First-principles data

formula & symmetry & system & method & remark & highest-frequency Γ mode without LO–TO splitting [cm-1] & measured \\
\hline
MgCoNi$_3$O$_8$ & R$\bar{3}$m & - & PBEsol & without LO-TO splitting & 620 & - \\
SrCuO$_2$ & Cmmm & - & r2SCAN & without LO-TO splitting & 540 & SrCuO2 (Cmcm): highest zone-centre phonon 580 cm⁻¹ (single crystal, polarized far-infrared reflectivity fit) \\
MgDy$_2$S$_3$ & P$\bar{3}$m1 & - & PET-OMat-S (machine-learned potential) & without LO-TO splitting & 329 & - \\
Sc$_2$Pd$_4$ZnIn & R$\bar{3}$m & - & PET-OMAD-S (machine-learned potential) & without LO-TO splitting & 225 & - \\
BiInK$_2$I$_6$ & #146 & - & PBEsol & without LO-TO splitting & 107 & - \\
Nb$_8$Ru$_3$Zn & P4/mmm & - & MACE-MPA-0 (machine-learned potential) & without LO-TO splitting & 235 & - \\
AgCd & Pm-3m & +2.25% biaxial strain in the (001) plane & PBEsol & without LO-TO splitting & 142 & - \\
In$_3$GaAl$_3$N$_7$ & R3m & - & PET-OMAD-S+D3(BJ) (machine-learned potential) & without LO-TO splitting & 794 & - \\